Computed values

Calculations on a neutral S vacancy (site 1 of 3) in Ti2S3Se (space group P3m1) (24-atom cell) with r²SCAN+D3(BJ) yield an average outward relaxation of the first-neighbor shell around the defect of 0.205 Å and a maximum change in position of a host atom of 0.209 Å.
Calculations on CsK3Pb2O6 (space group Pm) with PBEsol yield an average nearest-neighbor distance around Cs (CN = 5) of 3.142 Å and an average nearest-neighbor distance around K (CN = 5) of 2.791 Å.
Calculations on the eta-AuSn$_{4}$(001) surface (space group Ccce, #68) (9.8 Å thick) with r²SCAN+rVV10 yield a vacuum work function of 4.5 eV.
Calculations on CdHg$_{2}$ZnTe$_{4}$ (space group Pmm2, #25) with PBE yield a computed energy gap between occupied and unoccupied states of 0.000 eV.
Calculations on the (10-10) surface of Sc2Al (space group P63/mmc) (12.7 Å film) with PBE yield a vacuum work function of 3.7 eV.
With PBE, we obtain for a 2D sheet of HfSnS$_{3}$Se (space group Cm, #8) (1 monolayer) (remark: doubtful: it includes the strain energy of another functional's geometry) an enthalpy of formation of -0.9 eV per atom.
With PET-OMat-S+D3(BJ) (machine-learned potential), we obtain for neutral Al$_\text{i}$ in wurtzite aluminum nitride (space group P6$_{3}$mc, #186) (48-atom supercell, Al-rich conditions) a formation energy E$_{f}$ of 8.4 eV.
With PBE, we obtain for C$_\text{O}$ in spinel tricobalt tetroxide (x_C = 12.5%) (remark: doubtful: the moment doesn't fit the electron count, so bands are partly filled on this k-mesh) a total spin moment per cell of 5.884 μ_B and a highest spin moment of any atom of 2.407 μ_B.
Measurements on Al (Fm-3m) find a mean surface energy of 0.98 J/m² (crystal-vapor). With LDA, we obtain for the alpha-aluminum(001) surface (22.2 Å thick) an E$_{surf}$ of 1.1 J m⁻².
With PBE, we obtain for W$_{2}$MoO$_{9}$ (space group Cmmm, #65) a computed bandgap of 0.3 eV.
With PBEsol, we obtain for the CoPt(11$\bar{2}$0) surface (space group R$\bar{3}$m, #166) (9.3 Å thick) (remark: doubtful: it includes the strain energy of another functional's geometry) an E$_{surf}$ of 2.6 J m⁻².
With r2SCAN, we obtain for TaNb3O8 (space group Cmmm) an enthalpy of formation of -2.8 eV per atom.
With PBE+D3, we obtain for the (100) surface of Ga2AlPAs2 (space group I-4m2) (5.9 Å film) (remark: doubtful: it includes the strain energy of another functional's geometry) an E$_{surf}$ of 0.9 J m⁻².
With PET-OMat-S (machine-learned potential), we obtain for the (110) surface of GeCo (space group Pm-3m) (8.3 Å film) an E$_{surf}$ of 0.5 J m⁻².
Experiment gives AgZn (Pm-3m) a volume of 15.72 Å³/atom (diffraction). With PBEsol, we obtain for beta′-AgZn (space group Pm-3m) an atomic volume of 15 Å3/atom.
Calculations on neutral V$_\text{Ba}$ in barium selenide (space group I4/mmm, #139) (biaxially strained by -0.75% in the (001) plane, cell of 32 atoms) with PBEsol (remark: doubtful) yield a total spin moment per cell of 0.250 μ_B and a highest spin moment of any atom of 0.026 μ_B.
Calculations on YSc$_{2}$N$_{3}$ (space group Immm, #71) with HSEsol yield a computed bandgap of 0.8 eV.
With TPSS, we obtain for a 2D sheet of magnesium chloride (space group Pmma, #51) (number of layers: 2) an electron affinity of 2.8 eV.
Calculations on the fcc actinium(110) surface (9.8 Å thick) with r2SCAN yield an average nearest-neighbor distance ⟨d$_{NN}$⟩ of 3.924 Å, a z$_{max}$ − z$_{min}$ of the slab's atomic positions of 7.832 Å and a shortest interatomic distance d$_{min}$ of 3.916 Å.
Calculations on Sb$_{4}$Sn$_{3}$Ge$_{5}$ (space group P2, #3) with PBEsol yield an average nearest-neighbor distance around Sn (CN = 6) of 2.919 Å and an average nearest-neighbor distance around Ge (CN = 6) of 2.922 Å.
With optB88-vdW, we obtain for the (100) surface of Hg4ZnTe5 (space group Imm2) (6.7 Å film) an electron affinity of 3.8 eV.
Calculations on a 2D sheet of CuNi$_{2}$I$_{6}$ (space group C2/m, #12) (1 monolayer) with WC (remark: not the ground state) yield a vacuum work function of 5.3 eV.
In the lab, HfC (phase not stated) shows a mean surface energy of 1.825 J/m² (1773 K, multiphase equilibrium). Calculations on the (001) surface of rock-salt HfC (space group Fm-3m) (11.6 Å film) with r2SCAN (remark: doubtful: it includes the strain energy of another functional's geometry) yield an E$_{surf}$ of 1.9 J m⁻².
Measurements on ZrO2 (phase not stated) find an electron affinity of 2.4 eV. Calculations on the rutile-type zirconium dioxide(100) surface (9.8 Å thick) with SCAN yield an electron affinity of 3.6 eV.
Calculations on Ti$_{2}$S$_{3}$Te (space group P3m1, #156) with LDA yield a computed bandgap of 0.0 eV.
Calculations on CsRbCd2Br6 (space group Fm-3m) with r2SCAN yield a CBM effective mass of 0.19 m_e.
Calculations on a 2D sheet of Ti$_{2}$Te$_{3}$S with r2SCAN (remark: doubtful) yield a vacuum work function of 5.0 eV.
With PBE, we obtain for Ag6AsPO8 (space group P23) an atomic volume of 15 Å3/atom.
With LDA, we obtain for a sheet of AgSbBr4 (space group P2/m) (1 layer) an electron affinity of 4.9 eV.
Calculations on neutral Ba$_\text{Zr}$ in Ba$_{2}$ZrTiO$_{6}$ (space group P4mm, #99) (relative to the pure elements, supercell of 40 atoms) with r²SCAN+D3(BJ)-ATM (remark: doubtful) yield a formation energy E$_{f}$ of 10.7 eV.
With WC, we obtain for Cd$_{2}$MgHgS$_{2}$Te$_{2}$ (space group Cm, #8) (remark: doubtful: the gap is so narrow that the bands may be crossed or inverted) a computed bandgap of 0.1 eV.
With PBEsol, we obtain for Na$_{2}$MnCl$_{4}$ (space group Pbam, #55) a magnetization M of 0.7 μB per atom.